Calculated properties

Task: estimate the PET-MAD-S 1.6 (machine-learned potential) result for β-silicon nitride (relaxed from P63).
Answer: mean atomic volume 10.4 A^3/atom
When it is measured, the volume is 10.40 Å³/atom (295 K, diffraction).